Crystal, Symmetry, System, Functional, Remark, Result, observed
intermetallic Ti2Ag, -, "slab model of the (001) surface, about 12 Å thick, with Hf for the outermost Ti", DFT-LDA, -, work function Φ 4.5 eV, -
Nb, Im-3m, "(110) surface, 4.7 Å film", GGA-PBEsol, -, work function Φ 4.5 eV, "work function = 4.33 eV ((110) face, photoelectric)"
trigonal Cd2MgSeTe2, P3m1, -, GGA-PBE, -, me* 0.10 mₑ, -
rhombohedral gallium aluminum oxide GaAlO3, R-3, "N substituting for O, 8.33% N", PBE0@PBE, doubtful, calculated widest gap in the density of states around EF 2.940 eV, "GaAlO3 (alloy, R-3c): band gap = 6.45 eV (film, XPS energy-loss onset)"